With PBEsol, we obtain for Zr3HfO8 (P-42m) (+2% (001) biaxial strain) (remark: without LO-TO splitting) a highest-frequency Γ mode without LO–TO splitting of 678 cm-1.
Calculations on Ta3Mo2C5 (Immm) with MACE-MPA-0 (machine-learned potential) (remark: without LO-TO splitting) yield a highest-frequency Γ mode without LO–TO splitting of 605 cm-1.
Calculations on SnZr2HfO8 (Amm2) with MACE-MPA-0 (machine-learned potential) (remark: without LO-TO splitting) yield a highest-frequency Γ mode without LO–TO splitting of 673 cm-1.
Calculations on InBPSb (Pmm2) with PBE (remark: without LO-TO splitting) yield a highest-frequency Γ mode without LO–TO splitting of 745 cm-1.
Calculations on C15 CaPd2 (Fd-3m) (at 6 GPa) with r2SCAN (remark: without LO-TO splitting) yield a highest-frequency Γ mode without LO–TO splitting of 281 cm-1.
Calculations on zinc-blende CdTe with PET-OMAD-S+D3(BJ) (machine-learned potential) (remark: without LO-TO splitting) yield a highest-frequency Γ mode without LO–TO splitting of 154 cm-1. Experiment gives CdTe (F-43m) a highest zone-centre phonon of 141 cm⁻¹ (Raman scattering).
With MACE-MPA-0 (machine-learned potential), we obtain for Ni4SiGe3 (I4mm) (remark: without LO-TO splitting) a highest-frequency Γ mode without LO–TO splitting of 336 cm-1.
Calculations on Ta2O5 (Cmmm) ((100)-plane biaxial strain: +2%, cell clamped out of plane) with PBEsol (remark: without LO-TO splitting) yield a highest-frequency Γ mode without LO–TO splitting of 798 cm-1.
Calculations on anti-CdCl2-type Cs2O (R-3m) (-2.25% biaxial strain in the (0001) plane, other dimensions held) with revPBE+D3(BJ) (remark: without LO-TO splitting) yield a highest-frequency Γ mode without LO–TO splitting of 302 cm-1.
Calculations on SrTiO3 (P4mm) (at 3 GPa) with PBEsol (remark: without LO-TO splitting) yield a highest-frequency Γ mode without LO–TO splitting of 554 cm-1. In the lab, SrTiO3 (cubic perovskite, Pm-3m) at ambient pressure shows a highest zone-centre phonon of 546.1 cm⁻¹ (single crystal, 300 K, FTIR reflectivity).
Calculations on TaLuS4 (P-4m2) with SevenNet-0 (machine-learned potential) (remark: without LO-TO splitting) yield a highest-frequency Γ mode without LO–TO splitting of 374 cm-1.
Calculations on RbBF4 (Cmcm) with PBEsol (remark: without LO-TO splitting) yield a highest-frequency Γ mode without LO–TO splitting of 1067 cm-1.
Calculations on a 2D form of MoS2 with PET-MAD-S 1.6 (machine-learned potential) (remark: without LO-TO splitting) yield a highest-frequency Γ mode without LO–TO splitting of 435 cm-1.
Calculations on YCa (Pm-3m) (uniaxially strained by -3% along [110]) with r2SCAN (remark: without LO-TO splitting) yield a highest-frequency Γ mode without LO–TO splitting of 181 cm-1.
With PET-OMat-S (machine-learned potential), we obtain for NiMnF4 (Cmmm) (remark: without LO-TO splitting) a highest-frequency Γ mode without LO–TO splitting of 483 cm-1.
Calculations on rock-salt ScSb (Fm-3m) (+2% uniaxial strain along [001]) with revPBE (remark: without LO-TO splitting) yield a highest-frequency Γ mode without LO–TO splitting of 204 cm-1.